Calculated properties

* GeBi2Te4 [#119]: GGA-PBEsol (remark: without LO-TO splitting) top optical phonon 106 cm⁻¹ [lab value: GeBi2Te4 (R-3m): highest zone-centre phonon = 159.8 cm⁻¹ (single crystal, 4 K, Raman scattering)]
* silver indium antimonide (Ag8In3Sb) [#160]: PET-MAD-S 1.6 (machine-learned potential) (remark: without LO-TO splitting) top optical phonon 227 cm⁻¹
* C22H18Cl2N2Pd [P-1], at 2 GPa: rVV10 (remark: without LO-TO splitting) top optical phonon 3140 cm⁻¹
* FeRhAl2 intermetallic [#123]: r²SCAN (remark: without LO-TO splitting) top optical phonon 386 cm⁻¹
* MnV4Co2Pd intermetallic [#139]: r²SCAN (remark: doubtful; without LO-TO splitting) top optical phonon 307 cm⁻¹
* ScAu6Zn intermetallic [#123]: HSE (remark: without LO-TO splitting) top optical phonon 200 cm⁻¹
* Sc4PAsSb2 [#10]: PET-OMAD-S (machine-learned potential) (remark: without LO-TO splitting) top optical phonon 298 cm⁻¹
* C6H2F4O2 [P21/c]: rVV10 (remark: without LO-TO splitting) top optical phonon 3276 cm⁻¹
* calcium niobium oxide (Ca2Nb2O7) [#4]: GGA-PBEsol (remark: without LO-TO splitting) top optical phonon 860 cm⁻¹
* HfTa intermetallic [#221]: LDA (remark: without LO-TO splitting) top optical phonon 145 cm⁻¹
* sodium strontium arsenide (Na4SrAs2) [#166]: PET-MAD-S 1.6 (machine-learned potential) (remark: without LO-TO splitting) top optical phonon 232 cm⁻¹
* perovskite-type Mn4C: SevenNet-l3i5 (machine-learned potential) (remark: without LO-TO splitting) top optical phonon 676 cm⁻¹
* Ag5HF4 [#166]: PET-MAD-S 1.6 (machine-learned potential) (remark: without LO-TO splitting) top optical phonon 473 cm⁻¹
* Cu2CdSnSeTe3 [Cm]: MACE-MPA-0 (machine-learned potential) (remark: without LO-TO splitting) top optical phonon 186 cm⁻¹
* magnesium yttrium sulfide (MgY2S3) [#164]: r²SCAN (remark: without LO-TO splitting) top optical phonon 345 cm⁻¹
* Al6InBN8 [#156]: GGA-PBEsol (remark: without LO-TO splitting) top optical phonon 1134 cm⁻¹
* gold germanide (Au7Ge) [#225]: PET-OMat-S (machine-learned potential) (remark: without LO-TO splitting) top optical phonon 132 cm⁻¹
* plutonium palladium carbide (PuPd3C) [#221]: r²SCAN (remark: doubtful; without LO-TO splitting) top optical phonon 373 cm⁻¹
* SrKSiO3F [#187]: SevenNet-0 (machine-learned potential) (remark: without LO-TO splitting) top optical phonon 1080 cm⁻¹
* scandium silver chromium oxide (ScAgCr2O8) [#119]: MACE-MPA-0 (machine-learned potential) (remark: without LO-TO splitting) top optical phonon 848 cm⁻¹
* Cr3W6Ta2 intermetallic [#12]: PET-OMat-S (machine-learned potential) (remark: without LO-TO splitting) top optical phonon 246 cm⁻¹
* Cu3AuSn6 [R-3m]: PET-OMat-S (machine-learned potential) (remark: without LO-TO splitting) top optical phonon 173 cm⁻¹
* magnesium zirconium nitride (MgZrN2) [#156]: GGA-PBEsol (remark: without LO-TO splitting) top optical phonon 663 cm⁻¹
* sodium niobium telluride (NaNbTe2) [#187]: GGA-PBEsol (remark: without LO-TO splitting) top optical phonon 267 cm⁻¹
* Be2Hf intermetallic [#191], +2.25% strain applied along the [11-20] axis: r²SCAN (remark: without LO-TO splitting) top optical phonon 629 cm⁻¹
* C8H4N2Se2 [#14], at 1.5 gigapascals: MACE-MPA-0+D3(BJ) (machine-learned potential) (remark: without LO-TO splitting) top optical phonon 3152 cm⁻¹
* Mg3Be2Se2Te3 [Imm2]: r²SCAN (remark: without LO-TO splitting) top optical phonon 479 cm⁻¹
* ordered Sc0.8Ga0.2N [#119]: PET-OMAD-S+D3(BJ) (machine-learned potential) (remark: without LO-TO splitting) top optical phonon 697 cm⁻¹
* C52H46O4 [P-1], at 2 GPa: r2SCAN+D3(BJ) (remark: doubtful: the cell isn't fully relaxed; without LO-TO splitting) top optical phonon 3272 cm⁻¹
* CrCo7 intermetallic [#123]: PET-OMat-S (machine-learned potential) (remark: without LO-TO splitting) top optical phonon 240 cm⁻¹
* Au2GaAl2 intermetallic [#36]: GGA-PBEsol (remark: without LO-TO splitting) top optical phonon 299 cm⁻¹
* MoMn2S2Se4 [#156]: rVV10 (remark: without LO-TO splitting) top optical phonon 433 cm⁻¹